Calculated properties

Task: estimate the DFT-HSE06 result for TbAgSe2 (I41md) (remark: 4f levels left out).
Answer: theoretical band gap 1.45 eV

Task: estimate the r²SCAN+rVV10 result for Ba1 Cu2 Ge1 S4 (P3₁21, No. 152).
Answer: atomic volume 21.1 Å3/atom
In the lab, Ba1 Cu2 Ge1 S4 (P31) shows a volume of 21.65 Å³/atom (diffraction).

Task: estimate the r²SCAN+rVV10 result for Ag1 La1 O4 Ti1 (P4/nmm, No. 129).
Answer: magnetization M 0.00 μ_B/atom

Task: estimate the DFT-HSE06 result for Cd3 O4 Sr1 (Cmmm, No. 65).
Answer: theoretical band gap 1.46 eV

Q: What does DFT-HSE06 give for Ba1 Cu2 S4 Sn1 (Ama2, No. 40)?
A: The theoretical minimum direct band gap is 2.02 eV and the theoretical band gap with SOC is 2.02 eV.
As measured, Ba1 Cu2 S4 Sn1 (trigonal, P31) has a band gap of 1.96 eV and a band gap of 1.88 eV.

Task: estimate the DFT-r2SCAN result for Dy2 Pd1 Zn16 (R3m, No. 160).
Answer: bulk modulus 100 GPa

Task: estimate the the study of a defect (r²SCAN, against HSE06's band edges) result for interstitial P in Ag2CdSnTe4 (I-42m).
Answer: defect formation enthalpy at mid-gap EF under the growth conditions most favourable to the defect 2.08 eV and midgap interstitial formation energy E_form relative to the elemental phase 2.07 eV

Task: estimate the r²SCAN+rVV10 result for β-brass (CuZn) (Pm-3m).
Answer: enthalpy of formation -0.11 eV atom⁻¹
Experiment gives it a formation enthalpy of -23.9 kJ/mol, or -0.124 eV/atom.

Q: What does r²SCAN+rVV10 give for the (110) surface plane of Ga2 Ge1 Te1 (I4̄2d, No. 122)?
A: The electron affinity Eea calculated with a semilocal XC functional is 3.85 eV and the ionisation energy I at the semilocal level is 4.76 eV.

Q: What does r²SCAN+rVV10 give for Ag2 Be1 Ge1 Se4 (I4̄, No. 82)?
A: The mass per unit volume is 5.61 g cm⁻³, the energy above the convex hull of competing phases is 11 meV per atom and the energy of cohesion is 3.52 eV atom⁻¹.

Q: What does the study of doping limits (r²SCAN, against HSE06's band edges) give for Ba3 O9 Sc4 (R3̄, No. 148)?
A: The lowest Fermi level attainable by p-type doping, referenced to the VBM is 0.88 eV and the n-type pinning energy below the CBM is 0.28 eV.

Q: What does r²SCANh give for Ag16 Se32 Si7 Zn8 Zr1 (I4̄, No. 82)?
A: The atomic volume is 24.4 Å3/atom.